Formula & Symmetry & Case & experiment & Functional & Remark & Result \\
\hline
Na4InBr5 & I4/m & (110) surface, 13.5 Å film & - & r2SCAN+rVV10 & - & ionization potential 4.32 eV \\
BaZnOS & Pca21 & - & BaZnOS (Cmcm): optical gap 3.9 eV (give or take 0.3, at an unstated temperature, by diffuse-reflectance spectroscopy) & HSEsol & doubtful: differences from other cells or methods may come from unequal k-meshes, smearings or other settings & calculated band gap 2.92 eV \\
TiAlN & I-4m2 & - & - & MS0 & doubtful: the average over energy may be far from the value at the Fermi level itself, and can even change the other way & density of states within about 0.4 eV of the Fermi level 0.515 states/eV per atom \\
Fe$_6$PtNi$_2$ & C2/m & - & - & AM05 & - & density of states within about 0.2 eV of the Fermi level 0.919 states/eV per atom; spin polarisation near the Fermi level -31.23 %; largest spin moment on one atom 2.571 μB \\
B11 TiAu & P4/nmm & Hf substituting for Au, 1 in 16 & - & DFT-r2SCAN & - & substitution energy 1.61 eV \\
disodium peroxide & Cmce & - & Na2O2 (P-62m): formation enthalpy -122 kcal/mol & WC & doubtful: it includes the strain energy of another functional's geometry & formation energy -1.07 eV/atom \\
SrZn2O3 & Immm & Hg substituting for Zn, 1 in 18 & - & DFT-HSE06 & - & substitution energy 3.42 eV \\
NiSiSe & Pca21 & - & - & BEEF-vdW & doubtful: the gap is so narrow that the bands may be crossed or inverted & calculated band gap 0.09 eV \\
Nb4Cu3 & Cmmm & Co substituting for Cu, 1 in 12 & - & HISS & - & density of states within about 0.4 eV of the Fermi level 0.675 states/eV per atom \\
InAl3P2As2 & R3m & (11-20) surface, 10.0 Å film & - & HSE12+SOC & - & ionization potential 5.99 eV \\
CaCu4Zn4 & I4/m & (100) surface, 8.2 Å film & - & DFT-r2SCAN & doubtful: the cells may differ in a second way, such as a distortion that only some of them made, so their differences needn't come from the stated change & surface energy 0.77 J/m2 \\
CaCuAl & Pnma & - & - & PET-OMat-S (machine-learned potential) & - & volume 20.0 Å³/atom \\